Computed values

With SOGGA11-X, we obtain for Ca6HfS8 [Fm-3m] (+1.5% uniaxial strain along [111]) a theoretical smallest direct gap of 5.097 eV. With GW (G0W0 from r2SCAN), we obtain for Hg2Cd4S3Se3 [P3m1] (+0.8% biaxial strain in the (0001) plane) a theoretical smallest direct gap of 0.784 eV. With PBEsol+SOC, we obtain for UBi2O6 [P-3m1] (+2% biaxial strain in the (0001) plane) a theoretical smallest direct gap of 1.544 eV. With GW (G0W0 from r2SCAN), we obtain for ZnS [P3m1] (+2% biaxial strain in the (10-10) plane) a theoretical smallest direct gap of 3.364 eV. When unstrained ZnS (zincblende, F-43m) is measured, the band gap is 3.66 eV (300 K, direct). Calculations on Ge5S2SeTe2 [I4mm] with GW (G0W0 from r2SCAN) yield a theoretical smallest direct gap of 0.729 eV and a median energy of the optical transitions of 1.776 eV. With GGA-PBEsol, we obtain for AuAgC4N4 [P2/c] a theoretical smallest direct gap of 2.701 eV. With r2SCAN0, we obtain for Sc3Ga2Al2N7 [R3m] (+2.4% uniaxial strain along [11-20], other dimensions held) a theoretical smallest direct gap of 3.498 eV. Calculations on Au2CdGeS4 [I-42m] with B1WC yield a theoretical smallest direct gap of 0.365 eV. Calculations on B4BiAsSb2 [Amm2] with r²SCAN yield a theoretical smallest direct gap of 0.578 eV. Calculations on LuSiNO2 [Imma] with HSE yield a theoretical smallest direct gap of 3.697 eV. Calculations on Ag2ZnSnSTe3 [Cm] (+2% biaxial strain in the (001) plane, other dimensions held) with HSE yield a theoretical smallest direct gap of 0.393 eV. Calculations on GeCl2Br2 [C2/c] (at 4.5 GPa) with rev-vdW-DF2 yield a theoretical smallest direct gap of 2.662 eV. Calculations on C8H5FN4 [P-1] (at 3 GPa) with LDA yield a theoretical smallest direct gap of 2.387 eV. Calculations on SrSn3Ti4O12 [Amm2] (-0.5% uniaxial strain along [010]) with SG4 yield a theoretical smallest direct gap of 1.237 eV. Calculations on C4H5N3O5 [P-1] (at 1 GPa) with HSE06+D3(BJ) yield a theoretical smallest direct gap of 3.644 eV. With r²SCAN, we obtain for BaLa2PbO6 [R-3] a theoretical smallest direct gap of 3.218 eV. With r²SCAN, we obtain for Fr2ZrH6 [P-3m1] a theoretical smallest direct gap of 1.861 eV. With GW (G0W0 from r2SCAN), we obtain for Mg3ZnHg2S4Se2 [P1] a theoretical smallest direct gap of 2.797 eV. With r2SCAN0, we obtain for rock-salt CdS [Fm-3m] a theoretical smallest direct gap of 4.057 eV. As measured, CdS (P63mc) has a band gap of 2.42 eV. Calculations on Hg3MgS4 [Amm2] with GGA-PBEsol (remark: doubtful: the gap is so narrow that the bands may be crossed or inverted) yield a theoretical smallest direct gap of 0.082 eV. With r2SCANh, we obtain for Pb3Hf2S7 [I4/mmm] a theoretical smallest direct gap of 2.132 eV. With HSE, we obtain for Ac2HfN2S2 [I4/mmm] a theoretical smallest direct gap of 2.047 eV and a median energy of the optical transitions of 7.136 eV. With LAK, we obtain for BeCd3S2Se2 [R3m] a theoretical smallest direct gap of 1.699 eV. Calculations on CdZnSeTe [R3m] with GW (G0W0 from HSE06) yield a theoretical smallest direct gap of 1.149 eV.